DFT results

| Formula | Space group | Case | Method | Result | experiment |
|---|---|---|---|---|---|
| triclinic As6NPSn4Zn4 | No. 1 | - | PBEsol | cell parameter a 6.918 Å; unit-cell parameter b 6.955 Å; lattice parameter c 8.058 Å; ρ_calc 5.577 g/cc; mean NN distance 2.316 Å | - |
| orthorhombic titanium(III) oxide chloride | No. 59 | uniaxial strain ∥ [010]: -0.75% | r2SCAN+D3(BJ) | cell parameter a 3.245 Å; unit-cell parameter b 3.958 Å; lattice parameter c 7.455 Å; ρ_calc 3.445 g/cc; mean NN distance 2.123 Å; shortest Ti–neighbor distance in the first coordination shell 1.982 Å | TiOCl (orthorhombic undistorted, Pmmn): a = 3.786, c = 8.045 Å (diffraction, on the paper's own axes); unstrained TiOCl (Pmmn): density = 3.14 g/cm³ (298 K) |